Simulation summary

Crystal & Space group & expt. & Theory & Density of states within about 0.4 eV of the Fermi energy [states/eV per atom] & Spin polarization around the Fermi energy [%] & max. atomic spin moment m$_s$ [μ_B] \\
\hline
CoS2 & Pa-3 & ordered moment 0.9 μB (pyrite, for Co, 2 K) & DFT (PBEsol) & 0.576 & 23.23 & 0.705 \\